First-principles data

Compound	Space group	System	experiment	Method	Remark	Result
AgGaSO	P1	P1 order with 60% unlike pairs	-	PBEsol	-	CBM effective mass 0.16 m₀
BaSr3SeTe3	Amm2	under biaxial strain of +2% in the (010) plane	-	TPSSh	-	theoretical E_g 2.40 eV
Mn5Fe3	Cmmm	-	-	LDA	-	theoretical E_g 0.00 eV
barium cobalt niobate (Ba3CoNb2O9)	P-3m1	-	-	PET-OMat-S (machine-learned potential)	-	Voigt–Reuss–Hill shear modulus 62.02 GPa; Hill-averaged Young's modulus 160.2 GPa; elastic tensor component C11 224.7 GPa; elastic tensor component C12 84.91 GPa; elastic tensor component C13 72.15 GPa; elastic tensor component C33 242.1 GPa
MgAgInTe3	Cm	-	-	HSE06	-	E_form -0.61 eV per atom
CaAgBr4	I4/mcm	-	-	SevenNet-l3i5 (machine-learned potential)	-	V/N 30.0 Å3/atom
Ne	Fm-3m	-	-	rVV10	-	Voigt–Reuss–Hill shear modulus 1.71 GPa; Hill-averaged Young's modulus 4.45 GPa; elastic tensor component C11 4.90 GPa; elastic tensor component C12 3.10 GPa; elastic tensor component C44 2.63 GPa
CuInSn2O6	R3	-2% uniaxial strain parallel to [11-20]	-	r2SCAN	-	mean transverse normal strain 0.753 %
ZrCoAs	P4/nmm	keeping the ZrIrAs lattice	-	r2SCAN	-	mean distance to the closest neighbouring atom 2.692 Å; mean distance d_avg of the 8 nearest atoms from the Co site 2.703 Å
C11H7AuIN	P-1	under an applied pressure of 4 GPa	C11H7AuIN (P-1) at ambient pressure: volume 13.35 Å³/atom (296 K, diffraction)	rVV10	doubtful: the cell isn't fully relaxed	V/N 10.7 Å3/atom
ZnHfN2	P3m1	-	-	SCAN+rVV10	-	theoretical minimum direct energy gap 2.979 eV
PtLi7	Fm-3m	under biaxial strain of +3% in the (001) plane	-	MS2	doubtful: the k-mesh, or the interpolation on it, may be too coarse	electronic density of states near the Fermi level (within about 0.2 eV) 0.362 states/eV per atom
Ru4Ir3RhCo2	C2	-	-	rMS-RPBEl	-	net magnetization 0.19 μ_B/atom
orthorhombic silicon phosphide	Cmc2_1	-	formation enthalpy -62 kJ/mol (298 K, relative to white phosphorus)	SevenNet-0+D3(BJ) (machine-learned potential)	-	E_form -0.16 eV per atom
GdCr2Ge2	I4/mmm	-	-	HSE06	-	E_form -0.54 eV per atom
Ni3Ag3Sn2	P4mm	-	-	PET-OMat-S (machine-learned potential)	doubtful: it relaxed to a cell whose proportions differ from the given one's by over 8%	elastic tensor component C44 28.28 GPa; Poisson's ratio (Voigt–Reuss–Hill average) 0.393; longitudinal wave speed c_L in a polycrystal 3.666 km/s; polycrystalline shear wave velocity 1.542 km/s; Debye temperature from elastic constants 205.8 K
SrBiO3	C2/m	-	-	HSE06	-	strong-absorption edge at α = 10 × 10⁴ cm⁻¹ 1.904 eV; optical reflectance for 589 nm light 43.35 %; real refractive index (589 nm) 3.685; extinction coefficient at 589 nm 2.017; real refractive index (193 nm) 2.376; extinction coefficient at 193 nm 0.877
CsRbCu2F6	I422	under an applied pressure of 2 GPa	-	PBEsol	-	V/N 14.2 Å3/atom
Zr2TiS2Se4	P3m1	under biaxial strain of +2% in the (0001) plane	-	HSEsol	-	theoretical minimum direct energy gap 0.910 eV
HfZrNi4Si4	Cmmm	-	-	r2SCAN	-	theoretical E_g 0.00 eV
SnGe5	P2_1/m	-	-	TM	-	electronic density of states near the Fermi level (within about 0.4 eV) 0.061 states/eV per atom
NaGaSe2	Ibam	-	-	r2SCAN+D3(BJ)	-	density ρ 4.652 g/cm3; mean distance to the closest neighbouring atom 2.613 Å; unit-cell parameter a 7.506 Å; b 7.512 Å; lattice constant c 6.347 Å; mean distance d_avg of the 8 nearest atoms from the Na site 3.193 Å
Rb2LiAuH6	I4/mmm	+1% axial strain along [100] at fixed cross-section	-	r2SCAN	doubtful: two programs disagree under PBEsol	CBM effective mass 0.97 m₀
CaMgRh2Si2	P-3m1	-	-	PET-OMat-S (machine-learned potential)	-	Voigt–Reuss–Hill shear modulus 49.26 GPa; Hill-averaged Young's modulus 123.8 GPa; elastic tensor component C11 199.7 GPa; elastic tensor component C12 68.83 GPa; elastic tensor component C13 38.06 GPa; elastic tensor component C33 113.2 GPa
D023 MnPd3	I4/mmm	+1% biaxial strain in the (100) plane	-	r2SCAN	-	net magnetization 1.25 μ_B/atom
Y4FeRuCo2	Pm	+1.5% biaxial strain in the (010) plane, other dimensions held	-	r2SCAN	-	electronic density of states near the Fermi level (within about 0.2 eV) 0.821 states/eV per atom; spin polarization around the Fermi energy -39.82 %; largest atomic spin magnetic moment 2.237 μB
Cs4RhO4	C2/m	-	-	PBEsol	doubtful	CBM effective mass 2.86 m₀
MnAlSn	P4/nmm	spins up-up-down-down	-	r2SCAN	-	net magnetization 0.00 μ_B/atom
Ag2CuAlSe4	I-4	-	-	PET-MAD-S 1.6 (machine-learned potential)	-	elastic tensor component C44 10.29 GPa; Poisson's ratio (Voigt–Reuss–Hill average) 0.434; longitudinal wave speed c_L in a polycrystal 3.523 km/s; polycrystalline shear wave velocity 1.200 km/s; Debye temperature from elastic constants 141.2 K
Ca2HgO2I2	C2/m	-	-	MGGAC	-	CBM effective mass 0.50 m₀
CsTlRuH6	F-43m	-	-	PBEsol	-	V/N 12.8 Å3/atom
GaAl4N5	I-4	+3% axial strain along [110] at fixed cross-section	-	G0W0+BSE	-	refractive index at 589 nm including excitonic effects 2.278